Nb3B4 (Immm): theory against experiment

Band gap. Calculations give 0.00 eV with PBEsol, 0.00 eV with r2SCAN+rVV10, 0.00 eV with r2SCAN, 0.00 eV with LDA, 0.00 eV with HSE06, 0.00 eV with PBE, 0.00 eV with optPBE-vdW, 0.00 eV with LDA (VWN), 0.00 eV with rVV10, 0.00 eV with rev-vdW-DF2, 0.00 eV with HISS, 0.00 eV with HSE03+SOC, 0.00 eV with HSE12s and 0.00 eV with r2SCAN+rVV10+SOC. Experiment gives 0 eV (metallic, no gap).

Volume. Calculations give 10.6 Å³/atom with SevenNet-0 (machine-learned potential), 10.38 Å³/atom with OFR2, 10.52 Å³/atom with PET-MAD-S 1.6 (machine-learned potential), 10.78 Å³/atom with vdW-DF, 10.29 Å³/atom with PBEsol, 10.32 Å³/atom with HSE06, 10.61 Å³/atom with PET-OMat-S (machine-learned potential), 10.46 Å³/atom with r2SCAN, 10.41 Å³/atom with r2SCAN+rVV10, 10.5 Å³/atom with PBE, 10.47 Å³/atom with r2SCAN-L, 10.11 Å³/atom with LDA, 10.46 Å³/atom with rMS-RPBEl and 10.28 Å³/atom with HSE12s. Measurements give 10.97 Å³/atom (diffraction).

Thermal expansion at 300 K. Calculations give 5.3 10⁻⁶/K with r2SCAN. Measurements give 9.9 10⁻⁶/K (300 to 1300 K).

Density. Calculations give 7.42 g/cm³ with PBEsol, 7.27 g/cm³ with PBE, 7.33 g/cm³ with r2SCAN+rVV10 and 7.303 g/cm³ with r2SCAN. Experiment gives 7.333 g/cm³ (D7b, orthorhombic, calculated from the unit cell).

Resistivity at 300 K. Calculations give 9.86 μΩ cm with r2SCAN, 8.983 μΩ cm with PBEsol and 9.78 μΩ cm with phonons alone in r2SCAN, at 300 K. In the lab it is 34 μΩ cm (298 K) and 33.5 μΩ cm (300 K).

Lattice thermal conductivity at 300 K. Calculations give 89 W/(m K) with r2SCAN. Experiment gives 20.5 W/(m K) (thermal conductivity, 300 K).